formula, symmetry, system, experiment, functional, remark, result
C2H6Cd, P2_1/c, -, -, DFT (LDA), -, theoretical lowest direct bandgap 3.683 eV
francium bismuth antimonide (Fr9Bi2Sb), Immm, "-2.25% biaxial strain in the (010) plane, other dimensions held", -, hybrid DFT (HSE06), -, theoretical lowest direct bandgap 0.604 eV; E_strain 3.606 meV per atom; average in-plane stress (σxx + σyy)/2 (tensile > 0) -0.502 GPa
Tl4CdHgSi2S8, P-42m, -, -, hybrid DFT (HSE06), -, theoretical lowest direct bandgap 1.789 eV; hole effective mass (harmonic mean over directions) 0.776 m₀; median energy of optical transitions 5.651 eV
ordered Mg0.2Cd0.8S0.6Se0.4, R3m, -, -, HSE12, -, theoretical lowest direct bandgap 2.039 eV; hole effective mass (harmonic mean over directions) 0.423 m₀
ordered Cu2CdSn0.5Si0.5SSe3, Cm, +1% uniaxial strain along [001], -, DFT-PBEsol, doubtful: the gap is so narrow that the bands may be crossed or inverted, theoretical lowest direct bandgap 0.058 eV
tin sulfide (SnS2), R-3m, -, "SnS2 (CdI2 type, P-3m1): smallest direct gap 2.88 eV (single crystal, forbidden direct transitions, optical absorption)", DD-PBE0, -, theoretical lowest direct bandgap 2.481 eV
potassium nickel palladium sulfide (K4NiPdS4), C2/m, -, -, r2SCAN50, -, theoretical lowest direct bandgap 5.610 eV
BI3, P6_3/m, at 4 GPa, -, optB86b-vdW, -, theoretical lowest direct bandgap 2.201 eV
CuPS3, P4_2/mnm, at 1 GPa, "CuPS3 (P42/mnm) at ambient pressure: band gap 2.2 eV (298 K, UV-vis diffuse reflectance)", hybrid DFT (HSE06), -, theoretical lowest direct bandgap 2.528 eV; hole effective mass (harmonic mean over directions) 1.195 m₀
C12H4Br4Se2S4, P-1, -, -, hybrid DFT (HSE06), -, theoretical lowest direct bandgap 0.306 eV
ordered MoS0.5Se0.5Te, R3m, -, -, HSE03+SOC, -, theoretical lowest direct bandgap 1.022 eV
scotlandite (PbSO3), -, +1.2% shear strain between [010] and [100], -, HSE06@PBE, -, theoretical lowest direct bandgap 4.362 eV